Computed values

Crystal; Space group; Case; measured; Theory; Remark; Result
NaIrF6; R-3m; -; -; HSE06 hybrid DFT; -; largest spin moment on one atom 1.383 μB
Au2Ni2V2O11; C2/m; -; -; PBE+U; -; largest spin moment on one atom 1.300 μB
ordered Hf0.5Zr2.5Ti2Mn3; Amm2; -; -; GGA-PBE; -; largest spin moment on one atom 1.450 μB
MnCu2TeO6; R3; biaxially strained by -0.75% in the (0001) plane; -; HSE06 hybrid DFT; -; largest spin moment on one atom 3.495 μB
Cr2AuSe4; Fd-3m; parallel magnetic moments; -; HSE06 hybrid DFT; -; largest spin moment on one atom 2.951 μB
CsScMnI6; P312; biaxially strained by +3% in the (0001) plane; -; GGA-PBEsol; -; "largest spin moment on one atom 4.326 μB; magnetocrystalline anisotropy (positive for an easy axis) 0.010 meV/atom; magnetocrystalline anisotropy per volume (positive for an easy axis) 0.036 MJ/m³; orbital moment of the most magnetic element 0.029 μB; energy relative to the unstrained cell 4.827 meV/atom; mean in-plane stress, positive in tension 0.579 GPa"
La3CeCu2O8; Amm2; -; -; HSE06 hybrid DFT; -; largest spin moment on one atom 0.042 μB
ZnCuMo2O8; P-1; under an applied pressure of 4 GPa; -; r2SCAN meta-GGA; -; largest spin moment on one atom 0.651 μB
CsYMnCl6; P-31m; -; -; r2SCAN meta-GGA; -; "largest spin moment on one atom 4.526 μB; energy relative to the P312 order 76.42 meV/atom"
InFeI3; C2/m; -; -; r2SCAN+rVV10; -; largest spin moment on one atom 3.436 μB
Mn3B7O13Br; F-43c; parallel magnetic moments; -; PBEsol+U; -; largest spin moment on one atom 4.164 μB
Zr2Ti2CrN5; Cm; parallel magnetic moments; -; WC; -; largest spin moment on one atom 2.004 μB
FeO2Br; C2/m; lattice parameters set to FeO2I values; -; r2SCAN meta-GGA; -; largest spin moment on one atom 4.033 μB
AgNiI4; C2; -; -; GAM; -; largest spin moment on one atom 1.160 μB
TlPrS2; R-3m; lattice parameters set to KPrS2 values; -; HSE06 hybrid DFT; -; largest spin moment on one atom 1.894 μB
oxygen; P42/mnm; -; -; DFT-LDA; -; largest spin moment on one atom 0.554 μB
LaNi7O12; Im-3; -; -; r2SCAN meta-GGA; -; largest spin moment on one atom 0.968 μB
PdFe2Te4; C2/m; spins up-down-up-down; -; r2SCAN meta-GGA; -; largest spin moment on one atom 2.992 μB
Ag2Cr3NbS8; R-3m; spins up-up-down; -; PBEsol+SOC; -; "largest spin moment on one atom 2.740 μB; largest orbital moment on one atom, in size 0.030 μB; energy relative to the parallel start 21.54 meV per Cr atom"
WNi7; Fm-3m; -; -; GGA-PBEsol; doubtful; "largest spin moment on one atom 0.010 μB; spin polarisation near the Fermi level -18.84 %; shear modulus (Hill average) 106.8 GPa; Young's modulus (Hill average) 279.6 GPa; elastic constant C11 332.1 GPa; elastic constant C12 200.7 GPa"
AgMn2GaSe4; I-42m; -; -; GGA-PBEsol; not the ground state; largest spin moment on one atom 4.244 μB
ZrCuAl; Imma; -; -; v2-sregTM; doubtful: a missing or small moment may come from starting with too little spin, or none; largest spin moment on one atom 0.002 μB
cobalt metagermanate; R32; -; CoGeO3 (C2/c): ordered moment = 2.86 μB (single crystal, for Co, 3 K, single-crystal neutron diffraction); r2SCAN+rVV10; -; largest spin moment on one atom 2.589 μB
HNiOF; R3m; two-up, two-down spin sequence; -; GGA-PBEsol; -; "largest spin moment on one atom 1.557 μB; energy relative to the parallel start 4.653 meV per Ni atom"